With DFT-r2SCAN, we obtain for BaGa2Ge2 (space group P-3m1) a cell volume per atom of 25 Å³/atom.

In experiments on KV4O10 (Cmcm), the volume is 13.26 Å³/atom (diffraction). Calculations on KV$_4$O$_{10}$ (space group Cm) with r2SCAN+U yield a cell volume per atom of 14 Å³/atom.